Computed values

HSE06 predicts that AgPo2I (space group #14) has a calculated energy band gap of 1.31 eV.
HSE06 gives NiO2 (space group P42/mnm) a calculated energy band gap of 0.07 eV.
r2SCAN+rVV10 predicts that MoPa2 (space group #140) has a calculated energy band gap of 0.00 eV.
r²SCAN gives ThIr2Si2 (space group I4/mmm) a calculated energy band gap of 0.00 eV. Measurements on ThIr2Si2 (P4/nmm) find a band gap of 0 eV (a metal, no gap).
HSE06+D3 gives chalcopyrite AlCuTe2 a calculated energy band gap of 2.27 eV. Experiment gives it a band gap of 2.06 eV (approximate).
HSE06 predicts that PtK3As (space group #63) has a calculated energy band gap of 0.00 eV.
HSE06 predicts that GaCl2 (space group #52) has a calculated energy band gap of 4.55 eV.
r2SCAN+rVV10 gives alpha-CsCl a calculated energy band gap of 5.81 eV. Experiment gives it a band gap of 8.3 eV (CsCl type, mostly low-temperature values).
HSE06 predicts that In2Zn3S4 (space group #115) has a calculated energy band gap of 0.70 eV.
rev-vdW-DF2 predicts that Tm2SiI2 (space group #166) (remark: 4f levels left out) has a calculated energy band gap of 0.00 eV.
r²SCAN gives BiTmS3 (space group #148) (remark: 4f levels left out) a calculated energy band gap of 2.10 eV.
HSE06 predicts that Ba4NTe2Cl (space group #99) has a calculated energy band gap of 1.45 eV.
r2SCAN+rVV10 predicts that InAlS3 (space group Pnnm) has a calculated energy band gap of 2.41 eV.
r²SCAN gives Hg2Ta2O7 (space group Fd-3m) a calculated energy band gap of 1.07 eV. Experimentally, Hg2Ta2O7 (Fd-3m) has a band gap of 1.8 eV.
HSE06 gives SrGeTeO6 (space group #149) a calculated energy band gap of 5.19 eV.
HSE06 gives TmN (space group #225) (remark: 4f levels left out) a calculated energy band gap of 1.02 eV.